## double perovskite Cs2AgInF6
GGA-PBE results
computed smallest direct gap: 2.061 eV

## L12 TiPt3
GGA-PBEsol results
density of states within about 0.2 eV of the Fermi level: 0.424 states/eV per atom
mean Fermi velocity: 2.593 10⁵ m/s

## CdHgTe2 [P3m1], +1.2% uniaxial strain along [1-100]
Stillinger-Weber (force field) results
energy relative to the unstrained cell: 0.721 meV/atom
uniaxial stress, positive in tension: 0.559 GPa

## CsInS2 [I-42d]
GGA-PBEsol results
volume: 31.4 Å³/atom

## BaSrZr2O6 [Fm-3m], fixed BaSrTi2O6 cell
r²SCAN results
computed smallest direct gap: 4.114 eV

## scacchite (manganese(II) chloride) [R-3m]
vdW-DF-C09 results
remark: not the ground state; without LO-TO splitting
highest zone-center phonon frequency: 262 cm-1
observed: highest zone-centre phonon = 234.5 cm⁻¹ (298 K, A1g mode, Raman)

## PbSrF2I2 [R-3m]
PBE+D3 results
hole mass (harmonic mean over directions): 1.336 m_e

## Zn3S2Se [P3m1]
WC results
computed band gap: 1.30 eV

## WNb2VO8 [Pm], +3% [100] uniaxial strain
HSE results
largest spin moment on one atom: 1.469 μB

## W2Mo2S3Se5 [P3m1], -3% biaxial strain in the (0001) plane, other dimensions held
GFN1-xTB (tight binding) results
mean electron effective mass: 0.78 m_e

## open-framework silicon (Si24)
LDA results
longitudinal speed of sound in a polycrystal: 8.128 km/s
transverse speed of sound in a polycrystal: 4.611 km/s
elastic Debye temperature: 549.3 K
observed: Si (Fd-3m): longitudinal speed of sound = 8600 m/s, or 8.6 km/s, transverse speed of sound = 5.33 km/s, Debye temperature = 630 K

## Ge2S3Se [P3m1]
PBE+D3(BJ) results
formation energy: -0.30 eV/atom

## Sn3GeSe4 [Pm]
rev-vdW-DF2 results
volume: 26.3 Å³/atom

## LaYAl2O6 [P4/mmm]
WC results
computed band gap: 3.12 eV

## germanium dioxide [P41212]
r²SCAN results
volume: 14.7 Å³/atom
observed: GeO2 (P42/mnm): volume = 9.20 Å³/atom (diffraction)

## MgCu4O5 [P63mc]
GGA-PBEsol results
formation energy: -0.90 eV/atom